Simulation summary

When the zincblende MgTe(110) surface (atoms: as cut, against: water) is calculated with band alignment (HSE06, as a correction to r2SCAN+rVV10), the margin for making hydrogen at pH 7 by HSE06 is 2.04 eV, the margin for making oxygen at pH 7 by HSE06 is 0.23 eV and the limiting margin for splitting neutral water by HSE06 is 0.23 eV.
We ran r2SCAN on the Ti₁₆C₅N₃(100) surface (Cm) and found that its surface energy is 2.38 J/m2.
When CaFeSi (Pm) (treated as non-magnetic) is calculated with r2SCAN, the formation energy is -0.21 eV/atom.
When a neutral Ca vacancy in CaAg9Al2 (I41/amd) is calculated with r2SCAN, the change of the net moment by a vacancy is 0.00 μB.
We ran HSE06 on chalcopyrite CdSiAs₂ and found that its complexity factor of the holes in HSE06 is 1.0, its hole mass in HSE06, in the lightest direction is 0.18 mₑ, its hole mass in HSE06, in the heaviest direction is 0.44 mₑ, its least vertical distance from the holes' band to the next, near its edge, in HSE06 is 0.19 eV, its assured complexity factor of the holes in HSE06 is 1.0 and its assured density-of-states mass of the holes in HSE06 is 0.30 mₑ.
When MgCdSe2 (P-4m2) is calculated with the study of doping limits (r2SCAN, against HSE06's band edges), the n-type doping limit below the conduction-band bottom is -0.57 eV, the p-type doping limit above the valence-band top is 0.15 eV and the higher doping limit is 0.15 eV.
We ran HSE06 on BaZnP₂O₇ (P1̄) and found that its calculated least direct gap is 6.51 eV and its calculated band gap with spin-orbit coupling is 6.51 eV.
We ran HSE06 on Ca8Mn8HfSi7O32 (Cm) and found that its net magnetic moment is 0.00 μB/atom.
When the Mn₂Fe₅Al(011̄8) surface (R3̄m) (slab: large) is calculated with RPBE, the adsorption energy of O by RPBE is -1.384 eV.
When Zr8SnSi7O32 (I-4) is calculated with r2SCAN, the net magnetic moment is 0.00 μB/atom.
We ran r2SCAN on Ga₂SiSe (I4̄2d) and found that its density is 4.42 g/cm³, its energy above competing phases is 36 meV/atom and its cohesive energy is 3.53 eV/atom.
We ran r2SCAN+rVV10 on L11 PdAg and found that its volume is 15.7 Å³/atom.
We ran r2SCAN on BaAl₂O(BO₃)₂ (R32) and found that its bulk modulus is 96 GPa.
When CrOF (Pmmn) (scheme: MBD-FI, parts: layers) is calculated with HSE06+TS (on r2SCAN+U+rVV10's structures), the exfoliation energy in HSE06+TS is 40.2 meV/Å².
We ran r2SCAN+U on NiTa₂O₆ (P1̄) and found that its volume is 12.4 Å³/atom. As measured, NiTa2O6 (P42/mnm) has a volume of 11.33 Å³/atom (diffraction).
When GdHBrF (R3̄m) is calculated with an estimate of Ce³⁺'s light (PBEsol ΔSCF and a learned potential's force constants), the estimated Stokes shift of Ce³⁺ is 0.37 eV and the estimated width of each of Ce³⁺'s two emission bands at 300 K is 303 meV.
We ran r2SCAN+rVV10 on Hf2CoIn (C2/m) and found that its shear modulus is 51 GPa and its Young's modulus is 133 GPa.
We ran r2SCAN+rVV10 on Tl₂ZnSnS₄ (I4̄2m) and found that its net magnetic moment is 0.00 μB/atom.
When Sr₂SF₂ (P3̄m1) is calculated with r2SCAN, the calculated least direct gap is 3.93 eV.
We ran r2SCAN on CeB₂C₂ (P4/mbm) and found that its density is 5.56 g/cm³, its energy above competing phases is -41 meV/atom, its cohesive energy is 6.84 eV/atom and its states at Fermi level is 0.36 per eV per atom.
When NaScGe₂O₆ (C2/c) is calculated with r2SCAN+rVV10, the formation energy is -2.47 eV/atom.
We ran r2SCAN on BaSrNdSbO₆ (F4̄3m) and found that its volume is 15.6 Å³/atom.
When Ti₁₅Mo (P6̄m2) is calculated with r2SCAN, the density is 4.93 g/cm³, the energy above competing phases is 72 meV/atom, the cohesive energy is 4.69 eV/atom and the states at Fermi level is 1.27 per eV per atom.
We ran r2SCANh on ZrSn15O32 (Fmmm) and found that its volume is 12.0 Å³/atom.
When Li₄CaP₂ (R3̄m) is calculated with r2SCAN, the electronic permittivity by r2SCAN is 6.79.
When Nb3Te2 (I4/mmm) is calculated with r2SCAN+D3, the bulk modulus is 68 GPa.
We ran r2SCAN on LaCuCdP₂ (P3m1) and found that its density is 5.85 g/cm³, its energy above competing phases is 5 meV/atom and its cohesive energy is 3.97 eV/atom.
When a nitrogen interstitial in NbW₅ (Cmmm) is calculated with r2SCAN, the volume that one added N atom takes up is 8.4 Å³ and the change of the cell's net moment with one N atom added is 0.00 μB.
When the orthorhombic Cu₃Ge(100) surface is calculated with r2SCAN, the work function is 4.83 eV. When Cu3Ge (ε1 (orthorhombic), Pmmn) is measured, the work function is 4.47 eV (film, epitaxial on c-plane sapphire, twinned, average over surface, KPFM).
We ran r2SCAN on Ga₃TeS₃ (I4̄3m) and found that its density is 5.04 g/cm³, its energy above competing phases is 238 meV/atom, its cohesive energy is 3.29 eV/atom and its states at Fermi level is 0.25 per eV per atom.
When η-Nb₃Fe₃N (Fd3̄m) is calculated with r2SCAN, the net magnetic moment is 1.00 μB/atom.
We ran r2SCAN+rVV10 on Th₅Ge₄As (I4/m) and found that its bulk modulus is 96 GPa.